AlIr2Si (Fm-3m) by HSE => calculated band gap 0.00 eV
W3TiCN3 (Pmm2) by PBEsol+DMFT => calculated band gap 0.00 eV
Al2Ag3Ca (Cmmm) by HSEsol+SOC => calculated band gap 0.00 eV
Pd3Pt4Si (I4/mmm), [110], [001] shear strain component = +1.12% by r²SCAN+SOC => calculated band gap 0.00 eV
NbHfCSb (P6_3mc) by HSE => calculated band gap 0.00 eV
GaInAlBSbAs3 (Pm) by TASK => calculated band gap 0.79 eV
Au3SiF7 (Cm) by GW (G₀W₀@r²SCAN) => calculated band gap 2.89 eV
ZnNi6W (P4/mmm) by r²SCAN+rVV10 => calculated band gap 0.00 eV
Al5P2As2N (R3m) by HSEsol => calculated band gap 0.69 eV
AlZnLa (C2/m), using the LaNiAl cell parameters by HSE => calculated band gap 0.00 eV
AlCuZr (Imma) by HSE => calculated band gap 0.00 eV
AlAuS2 (P4_2/m) by MN15-L => calculated band gap 3.49 eV
AlSr2O3H (I4mm) by HSE => calculated band gap 5.25 eV
AuNiHf2 (P4mm), using the Ti2NiAu cell parameters by HSE => calculated band gap 0.00 eV
Al3Ag5 (Cmmm) by r²SCAN => calculated band gap 0.00 eV
GaAl3N4 (R-3m), -2% biaxial strain in the (0001) plane by optB86b-vdW => calculated band gap 3.26 eV [experiment: GaAl3N4 (alloy, P63mc): band gap = 5.2 eV (film, doped, 295 K, photoluminescence)]
cubic CdO2 (Pa-3) by r²SCAN => calculated band gap 1.90 eV
MoW3Ir2Ni2 (Fmm2) by DFT-LDA => calculated band gap 0.00 eV
SrLi2S2 (P-3m1) by DFT-LDA => calculated band gap 3.04 eV
BaSrWAlO6 (F-43m) by GGA-PBEsol => calculated band gap 0.00 eV
Ni2BaSi (Pmmn) by HSE => calculated band gap 0.00 eV
YIr2Zn (R3m) by WC => calculated band gap 0.00 eV
10H-SiC (P3m1), ε_biax = +1% in the (10-10) plane, all other strains zero by DD-r²SCANH => calculated band gap 3.14 eV [experiment: unstrained SiC (6H): band gap = 3.03 eV (indirect; same value listed for 0 K and room temperature)]
GaNi4Nb (C2/m), ε_biax = +2% in the (010) plane, all other strains zero by HSE (remark: doubtful: it relaxed to a cell whose proportions differ from the given one's by over 8%) => calculated band gap 0.00 eV
AuCs3SeS (R3c) by TPSSh => calculated band gap 2.99 eV
MgTe (F-43m) by DD-r²SCANH => calculated band gap 3.93 eV [experiment: band gap = 3.6 eV]
Pb2RuBaO6 (R-3) by HSE => calculated band gap 0.00 eV
Cu2TlAlSeS3 (P1) by HSE => calculated band gap 1.18 eV
BiAuCa2 (Fm-3m) by B3LYP (remark: doubtful: the gap is so narrow that the bands may be crossed or inverted) => calculated band gap 0.14 eV
Cd2GeTe4 (I-4) by GGA-PBEsol => calculated band gap 0.45 eV
PdTiHf (P4/nmm) by HSE => calculated band gap 0.00 eV
HgLi2I4 (I-42m), at 0.5 GPa by GGA-PBEsol => calculated band gap 1.93 eV